DFT results

[GFN1-xTB (tight binding)] Ge3Si7 (Imm2), +1.5% biaxial strain in the (001) plane: theoretical band-gap energy = 0.35 eV [measured: Si0.7Ge0.3 (alloy, amorphous): optical gap = 1.5 eV (film, hydrogenated (a-SiGe:H), Tauc plot)]
[GW (G0W0@PBEsol)] WSSe (R3m): theoretical band-gap energy = 1.14 eV [measured: WSSe (R3m): optical gap = 1.84 eV (film, 1 layer, photoluminescence band centre)]
[MACE-MPA-0 (machine-learned potential)] MnFePd3Ni3 (P4mm), -1% biaxial strain in the (001) plane: cell volume per atom = 13.2 A^3/atom
[rev-vdW-DF2] AlPN2 (No. 12): cell volume per atom = 12.4 A^3/atom
[GGA-PBEsol] Pd2Ge (No. 194): cell volume per atom = 14.6 A^3/atom
[PET-OMAD-S (machine-learned potential)] BaSrZr2O6 (P4/mmm), +2.25% shear strain between [100] and [001]: strain-induced change in total energy = 1.653 meV per atom, shear stress τ = 1.630 GPa
[GGA-PBEsol] Sn5SiGe6 (No. 156), (11-20) biaxial strain, ε = +3% (remark: doubtful): strain-induced change in total energy = 15.44 meV per atom
[revPBE+D3(BJ)] MgCdZn2S4 (No. 156) (remark: doubtful: it includes the strain energy of another functional's geometry): formation enthalpy = -0.98 eV atom⁻¹
[rev-vdW-DF2] PbGe2SnTe5 (No. 156), ordered, space group P3m1, 40% unlike pairs: cell volume per atom = 30.3 A^3/atom
[GGA-PBEsol] Pb2BiTaO6 (No. 38): reciprocal of the direction-averaged inverse hole effective mass = 0.586 m0
[MACE-MPA-0+D3(BJ) (machine-learned potential)] ordered In0.5Ga0.5P (No. 156), (0001) biaxial strain, ε = -4.5% (remark: without LO-TO splitting): maximum zone-center phonon frequency (no LO-TO splitting) = 385 cm⁻¹ [measured: unstrained In0.5Ga0.5P (alloy, F-43m): highest zone-centre phonon = 372 cm⁻¹ (infrared transmission)]
[GFN1-xTB (tight binding)] ordered Sn0.25Si0.75 (No. 156): cell volume per atom = 24.1 A^3/atom
[GGA-PBE] BiSb3Pb4O14 (No. 166), lattice parameters set to BiSb3Sn4O14 values: average nearest-neighbor distance = 2.187 Å, average distance from the Pb site to its 6 nearest neighbors = 2.145 Å
[GGA-PBEsol] MgAg2SiO4 (I-4): me* = 0.35 m0
[GGA-PBE] PbSrHf2O6 (P4mm) (remark: doubtful; without LO-TO splitting): maximum zone-center phonon frequency (no LO-TO splitting) = 742 cm⁻¹
[r²SCAN] ordered W0.75Mo0.25O3 (No. 99): formation enthalpy = -2.24 eV atom⁻¹
[GFN1-xTB (tight binding)] ordered Sn0.125Si0.875C (No. 160), uniaxially strained by -1% along [11-20] (remark: doubtful): me* = 0.74 m0
[DFT-LDA] Si2CGe (No. 160), (0001) biaxial strain, ε = +1%: cell volume per atom = 14.7 A^3/atom
[r²SCAN] Ta2AsP (Imm2), -3% biaxial strain in the (001) plane: cell volume per atom = 16.1 A^3/atom
[GGA-PBEsol] Ta3NbO10 (Amm2), -1.6% biaxial strain in the (001) plane: strain-induced change in total energy = 4.950 meV per atom, average of the two in-plane principal stresses (tension taken as positive) = -2.640 GPa
[PBE+D3(BJ)] β-bismuth(I) iodide (No. 12), (001) biaxial strain, ε∥ = +4.5%, ε⊥ = 0: average nearest-neighbor distance = 3.117 Å, minimum first-shell coordination distance d_min of Bi = 3.078 Å, largest Bi–ligand distance in the first coordination shell = 3.164 Å
[r²SCAN] HfNbTi2Si4 (No. 47), at p = 6 GPa: largest Nb–ligand distance in the first coordination shell = 2.952 Å, (V − V0)/V0 = -4.236 %
[GGA-PBE] Pb2ZrTiO6 (lead zirconate titanate 50/50) (No. 123): formation enthalpy = -2.35 eV atom⁻¹
[r²SCAN] ordered GaTe0.5S0.5 (No. 166), (10-10) biaxial strain, ε = +1%: εzz (z normal to the (10-10) plane) = -0.930 %
[revTPSS] PbSrTi2O6 (No. 123), at p = 20 GPa: theoretical minimum direct band gap = 1.489 eV
[GGA-PBEsol] Fe4O5 (No. 63): formation enthalpy = -1.10 eV atom⁻¹
[GGA-PBE] CoPtNi2Si4 (P21/m), +1.6% biaxial strain in the (001) plane: largest Co–ligand distance in the first coordination shell = 2.814 Å, εzz (z normal to the (001) plane) = -1.406 %
[PBE+D3(BJ)] orthorhombic silicon(IV) sulfide (No. 72), (001) biaxial strain, ε = +0.8%: length of lattice vector a = 5.450 Å, b-axis lattice constant = 9.640 Å, cell length c = 5.526 Å, volumetric mass density = 2.109 g/cm3, average nearest-neighbor distance = 2.142 Å, minimum first-shell coordination distance d_min of Si = 2.142 Å [measured: SiS2 (Ibam): a = 5.564 Å (structure determination, on the paper's own axes); unstrained SiS2 (Ibam): density = 2020 kg/m³ (298 K)]
[DFT-LDA] rock-salt LaTe (Fm-3m): single-crystal elastic constant C44 = 7.16 GPa
[GGA-PBE] PbHgSe2 (No. 166), at p = 3 GPa: length of lattice vector a = 4.206 Å, cell length c = 20.15 Å, volumetric mass density = 9.128 g/cm3, average nearest-neighbor distance = 2.919 Å, minimum first-shell coordination distance d_min of Hg = 2.884 Å, largest Hg–ligand distance in the first coordination shell = 2.884 Å
[PBE+D3(BJ)] ordered MoS0.5Se1.5 (No. 187), (0001) biaxial strain, ε = -1.5%: length of lattice vector a = 3.196 Å, cell length c = 25.28 Å, volumetric mass density = 6.845 g/cm3, average nearest-neighbor distance = 2.477 Å, minimum first-shell coordination distance d_min of Mo = 2.401 Å, largest Mo–ligand distance in the first coordination shell = 2.520 Å
[GGA-PBEsol] SnWS4, two-dimensional (2D) nanosheet: work function φ = 5.92 eV